polar orthorhombic Hf₀.₅Zr₀.₅O₂ (space group 29) with cation-site Tm at 18.8% and compensating O vacancies on 4.69% of the O sublattice, 0 GPa, Hf₁₃Zr₁₃Tm₆O₆₁ quasirandom supercell, single configuration by HSE06 (remark: not checked against measurements; the polar phase is strongly distorted) -> unit-cell edge length a 5.252 angstrom, lattice constant b 5.096 angstrom, cell parameter c 5.138 angstrom
polar orthorhombic (Pca21) ZrO2 with N on 3.12% of the anion sites and H on 3.12% of the anion sites, σ = 0, Zr₃₂O₆₀N₂H₂ supercell by PBEsol (remark: not checked against measurements) -> unit-cell edge length a 5.250 angstrom, lattice constant b 5.051 angstrom, cell parameter c 5.085 angstrom
polar orthorhombic (Pca21) ZrO2 with Gd on 6.25% of the cation sites and compensating vacancies on 1.56% of the O sites, (001) film at +3% biaxial strain, one quasi-random Zr30Gd2O63 cell by r²SCAN+rVV10 (remark: not checked against measurements) -> unit-cell edge length a 5.435 angstrom, lattice constant b 5.240 angstrom, cell parameter c 5.037 angstrom
wurtzite Al₀.₇₅Sc₀.₂₅N carrying Hf on the cation sublattice at 2.08% site occupancy and C on the anion sublattice at 2.08% site occupancy, 0 GPa, Al₃₅Sc₁₂HfCN₄₇ quasirandom supercell, single configuration by r2SCAN (remark: not checked against measurements) -> unit-cell edge length a 3.240 angstrom, cell parameter c 5.005 angstrom
W by r2SCAN -> lattice parameter along the a axis 3.169 angstrom; vs lab value: a = 3.165 Å (powder, X-ray diffraction standard value)
Chevrel-phase Mo₆TlSe₈ by r2SCAN -> lattice parameter a (hexagonal setting) 9.715 angstrom, hexagonal lattice constant c 12.246 angstrom
β-PbLi (Pm-3m) by PBEsol (remark: the lattice has imaginary phonons at 295 K in one or more functionals) -> lattice parameter along the a axis 3.5122 angstrom; vs lab value: a = 3.561 Å (B2)
HfO₂ (polar orthorhombic, Pca2_1) co-doped with Al on 3.12% and Gd on 3.12% of cation sites, with charge-compensating vacancies on 1.56% of the O sublattice, 0 GPa, Hf₃₀AlGdO₆₃ quasirandom supercell, single configuration by r²SCAN+rVV10 (remark: not checked against measurements) -> unit-cell edge length a 5.240 angstrom, lattice constant b 5.029 angstrom, cell parameter c 5.064 angstrom
polar Pca2₁ HfO₂ with cation-site fractions of 6.25% Y and 6.25% Nb, film orientation (001), -2% biaxial strain, Hf₂₈Y₂Nb₂O₆₄ simulation cell, one quasi-random structure by PBEsol (remark: not checked against measurements) -> unit-cell edge length a 5.131 angstrom, lattice constant b 4.929 angstrom, cell parameter c 5.124 angstrom
Sr-Zr co-doped wurtzite AlN with 25% Sr and 25% Zr on the cation sites, 0 GPa, Al₂₄Sr₁₂Zr₁₂N₄₈ quasirandom supercell, single configuration by r2SCAN (remark: not checked against measurements) -> unit-cell edge length a 3.473 angstrom, cell parameter c 5.276 angstrom
Al-doped layered hexagonal Ga₀.₇₅Sc₀.₂₅N (8.33% of cation sites, layers held flat), 0 GPa, Ga₃₂Sc₁₂Al₄N₄₈ quasirandom supercell, single configuration by PBEsol -> unit-cell edge length a 3.415 angstrom, cell parameter c 4.532 angstrom
Si-alloyed polar Pca2₁ Hf₀.₅Zr₀.₅O₂ with Si on 6.25% of cation sites, film orientation (001), -3% biaxial strain, Hf₁₅Zr₁₅Si₂O₆₄ simulation cell, one quasi-random structure by LDA (remark: not checked against measurements) -> unit-cell edge length a 5.070 angstrom, lattice constant b 4.830 angstrom, cell parameter c 5.104 angstrom